DFT results

1. LaYS2 in P4/mmm: PBEsol D(E) averaged from about 0.4 eV below to about 0.4 eV above E_F 0.490 states/eV per atom, Hill-averaged shear modulus G_H 44.26 GPa, E_VRH 115.0 GPa, highest Γ-point phonon frequency of the simulation cell 305.1 cm⁻¹, E_mix (ref. LaS and YS, both Fm-3m) 47.39 meV/atom, VRH Poisson's ratio 0.299
2. Nb: PBE (remark: doubtful) D(E) averaged from about 0.4 eV below to about 0.4 eV above E_F 1.404 states/eV per atom
3. CaPd2P2 in Fmmm, orthorhombic: PBEsol D(E) averaged from about 0.4 eV below to about 0.4 eV above E_F 0.375 states/eV per atom, Hill-averaged shear modulus G_H 53.19 GPa, E_VRH 140.1 GPa, highest Γ-point phonon frequency of the simulation cell 447.4 cm⁻¹, VRH Poisson's ratio 0.317, speed of sound (longitudinal, polycrystalline) 5.563 km s⁻¹
4. AlB2-type LuB2: PBE D(E) averaged from about 0.4 eV below to about 0.4 eV above E_F 0.272 states/eV per atom
5. α-Sr: PBEsol (remark: doubtful: the average over energy may be far from the value at the Fermi level itself, and can even change the other way) D(E) averaged from about 0.4 eV below to about 0.4 eV above E_F 1.256 states/eV per atom
6. cubic ZrN: LDA D(E) averaged from about 0.4 eV below to about 0.4 eV above E_F 0.321 states/eV per atom
7. antiperovskite Sc3SnC: r2SCAN D(E) averaged from about 0.4 eV below to about 0.4 eV above E_F 0.434 states/eV per atom
8. HfTa3C4 in Pm-3m: PBEsol D(E) averaged from about 0.4 eV below to about 0.4 eV above E_F 0.284 states/eV per atom, highest Γ-point phonon frequency of the simulation cell 665.1 cm⁻¹
9. beta-NiAl: PBEsol D(E) averaged from about 0.4 eV below to about 0.4 eV above E_F 0.423 states/eV per atom, Hill-averaged shear modulus G_H 77.02 GPa, E_VRH 201.2 GPa, elastic stiffness coefficient c11 224.6 GPa, elastic stiffness coefficient c12 147.2 GPa, elastic stiffness coefficient c44 121.8 GPa; vs expt.: shear modulus 71.5 GPa (polycrystal, 295 K), Young's modulus 188 GPa (polycrystal, 298 K), C11 212 GPa, C12 143 GPa (B2, single crystal, 298 K), C44 112.1 GPa (single crystal)
10. CuS2 in Pa-3: vdW-DF-cx D(E) averaged from about 0.4 eV below to about 0.4 eV above E_F 0.488 states/eV per atom
11. L10 PdAu: LDA (remark: doubtful) D(E) averaged from about 0.4 eV below to about 0.4 eV above E_F 0.694 states/eV per atom
12. TiNbC2 in P4/mmm, tetragonal: PBEsol D(E) averaged from about 0.4 eV below to about 0.4 eV above E_F 0.314 states/eV per atom, Hill-averaged shear modulus G_H 210.9 GPa, E_VRH 511.4 GPa, highest Γ-point phonon frequency of the simulation cell 619.1 cm⁻¹, E_mix (ref. TiC and NbC, both Fm-3m) -31.23 meV/atom, VRH Poisson's ratio 0.212
13. TiRu in R-3m, rhombohedral: LDA D(E) averaged from about 0.4 eV below to about 0.4 eV above E_F 0.295 states/eV per atom
14. LiCa in P4/mmm: PBE D(E) averaged from about 0.4 eV below to about 0.4 eV above E_F 0.932 states/eV per atom
15. delta′-LiAl3 in Pm-3m: PBEsol D(E) averaged from about 0.4 eV below to about 0.4 eV above E_F 0.323 states/eV per atom, Hill-averaged shear modulus G_H 39.87 GPa, E_VRH 99.94 GPa, elastic stiffness coefficient c11 132.7 GPa, elastic stiffness coefficient c12 34.96 GPa, elastic stiffness coefficient c44 34.77 GPa
16. HfBe in Cmmm, orthorhombic: r2SCAN D(E) averaged from about 0.4 eV below to about 0.4 eV above E_F 0.269 states/eV per atom